Computed values

MgTi2Pt2 in P4/mbm by r2SCAN+SOC => theoretical band-gap energy 0.00 eV
tetragonal FeMn2Hf3 in P4/mmm, No. 123, (101) face, 11.8-Å-thick slab by hybrid DFT (HSE06) => theoretical band-gap energy 0.00 eV
cubic ZrS2 in Fd-3m, No. 227 by evGW0@r2SCAN => theoretical band-gap energy 1.48 eV [observed: ZrS2 (P-3m1): band gap = 1.78 eV (single crystal, optical absorption)]
trigonal W3V4Ti2 in P-3m1, No. 164, (10-11) face, 10.2-Å-thick slab by vdW-DF-C09 => theoretical band-gap energy 0.00 eV
tetragonal In4CuY5 in P4/mmm, No. 123, (110) face, 4.9-Å-thick slab by DFT (PBEsol) => theoretical band-gap energy 0.00 eV
tetragonal ordered In0.8Al0.2Sb in I-4m2, No. 119 by HISS => theoretical band-gap energy 0.97 eV
monoclinic Ba4GeBr4 in C2/m, No. 12, (001) face, 10.0-Å-thick slab by DFT (PBEsol) => theoretical band-gap energy 0.40 eV
Ca2Rh in Fm-3m by HSEsol => theoretical band-gap energy 0.00 eV
rhombohedral Co3Rh2 in R-3m, No. 166 by DFT (PBEsol) => theoretical band-gap energy 0.00 eV
trigonal GaIrBaO6 in P312, No. 149, (11-20) face, 10.4-Å-thick slab by hybrid DFT (HSE06) => theoretical band-gap energy 0.93 eV
trigonal Al3Ru6NbTi2 in P-3m1, No. 164 by hybrid DFT (HSE06) => theoretical band-gap energy 0.00 eV
monoclinic Pd2CaBa3O6 in C2, No. 5 by hybrid DFT (HSE06) => theoretical band-gap energy 2.13 eV
monoclinic AuBaSbSe3 in P21/m, No. 11, (010) face, 6.1-Å-thick slab by hybrid DFT (HSE06) => theoretical band-gap energy 1.63 eV
orthorhombic Zn2MnN3 in Cmc21, No. 36, (100) face, 9.4-Å-thick slab by hybrid DFT (HSE06) (remark: not the ground state) => theoretical band-gap energy 1.15 eV
tetragonal Al3Co4Ta in I4/mmm, No. 139 by r2SCAN+rVV10 => theoretical band-gap energy 0.00 eV
monoclinic Co2Mn3 in C2/m, No. 12, (110) face, 8.8-Å-thick slab by DFT-LDA (remark: doubtful) => theoretical band-gap energy 0.00 eV
monoclinic In2Al3As2Sb3 in Cm, No. 8 by evGW0@r2SCAN => theoretical band-gap energy 1.43 eV
cubic IrBaCsH6 in F-43m, No. 216, (110) face, 5.8-Å-thick slab by hybrid DFT (HSE06) => theoretical band-gap energy 3.73 eV
CdO, (10-10) surface slab, ~13 Å thick by optB86b-vdW => theoretical band-gap energy 0.25 eV
orthorhombic BiNb4Sc4As3 in Amm2, No. 38 by DFT (PBEsol) => theoretical band-gap energy 0.00 eV
trigonal AlTa2Zr3C2 in P3m1, No. 156, (11-20) face, 4.7-Å-thick slab by r2SCAN+SOC => theoretical band-gap energy 0.00 eV
orthorhombic CuPt2 in Pnma, No. 62, (001) face, 12.2-Å-thick slab by hybrid DFT (HSE06) => theoretical band-gap energy 0.00 eV
orthorhombic AuMg2Ba in Cmcm, No. 63 by PBEsol+D3 => theoretical band-gap energy 0.00 eV
tetragonal Sn3InSe4 in P4/mmm, No. 123 by hybrid DFT (HSE06) => theoretical band-gap energy 0.00 eV
monoclinic Zn3Cu2Au4 in C2/m, No. 12, (001) face, 5.9-Å-thick slab by DFT (r2SCAN) => theoretical band-gap energy 0.00 eV
tetragonal CoCuLaP2 in I-4m2, No. 119, (100) face, 3.9-Å-thick slab by HSEsol => theoretical band-gap energy 0.00 eV
Sc2InS in R-3m, (11-20) surface, 5.3 Å film by HISS => theoretical band-gap energy 0.00 eV
tetragonal FeSrB in P4/nmm, No. 129, (100) face, 3.7-Å-thick slab by hybrid DFT (HSE06) => theoretical band-gap energy 0.00 eV
orthorhombic PdSr2Ba in Cmcm, No. 63 by DFT (PBEsol) => theoretical band-gap energy 0.00 eV
rhombohedral Zr3O2 in R-3c, No. 167 by DFT-LDA => theoretical band-gap energy 0.00 eV
monoclinic ZrTl2Se3 in P21/m, No. 11, (010) face, 6.0-Å-thick slab by hybrid DFT (HSE06) => theoretical band-gap energy 2.15 eV
trigonal Ni5Pd in P-3m1, No. 164, (10-10) face, 8.8-Å-thick slab by hybrid DFT (HSE06) => theoretical band-gap energy 0.00 eV